Simulation summary

Pb₆C₅Ge (space group Cm, no. 8) was studied in DFT (PBE), where its calculated band gap equals 0.00 eV.
In experiments on Si0.5Ge0.5 (alloy, amorphous), the optical gap is 1.43 eV (film, hydrogenated a-Si,Ge:H, about 50 at.% Ge, magnetron sputtered, Tauc plot). Within AM05, SiGe (space group P1, no. 1) (pressure: 5 GPa) is found to have a calculated band gap of 0.00 eV.
Within DFT (PBEsol), K2SbNbO6 (space group Pmm2) (-3% biaxial strain in the (100) plane, other dimensions held) is found to have a calculated band gap of 1.41 eV.
In the lab, Si0.7Ge0.3 (alloy, amorphous) shows an optical gap of 1.55 eV (film, hydrogenated (a-Si1-xGex:H), glow discharge). Ge₃Si₇ (space group Imm2, no. 44) (+3% (001) biaxial strain, out-of-plane dimension fixed) was studied in HSE06@PBE, where its calculated band gap equals 0.87 eV.
When MgGeO3 (Pbca) is measured, the optical gap is 5.68 eV (polycrystal, 295 K, diffuse reflectance). Within HSE06 hybrid DFT, ilmenite-type magnesium metagermanate is found to have a calculated band gap of 5.82 eV.
InGa2As3 (space group I-4m2) (+2.4% biaxial strain in the (001) plane) was studied in DFT (PBEsol), where its calculated band gap equals 0.00 eV.
AlGaN₂ (space group P3m1, no. 156) was studied in HSE03, where its calculated band gap equals 4.00 eV.
Within r2SCAN+rVV10, In₂AgAu₂ (space group P3m1, no. 156) (pressure: 4 GPa) is found to have a calculated band gap of 0.00 eV.
GeSi₅N₈ (space group Pm, no. 6) (+1% axial strain in the [010] direction) was studied in HSE06@PBE, where its calculated band gap equals 5.29 eV.
HfSSe (space group P3m1) (+1.5% uniaxial strain along [0001]) was studied in GW (G₀W₀@PBE), where its calculated band gap equals 1.28 eV.
In experiments on unstrained BN (h-BN, P63/mmc), the band gap is 6.1 eV. w-BN (space group P63mc) (+3% biaxial strain in the (0001) plane) was studied in HSEsol, where its calculated band gap equals 6.61 eV.
Nb₅TiC₃N₃ (space group Cm, no. 8) ((010) in-plane biaxial strain of -2.4%) was studied in DFT (PBEsol), where its calculated band gap equals 0.00 eV.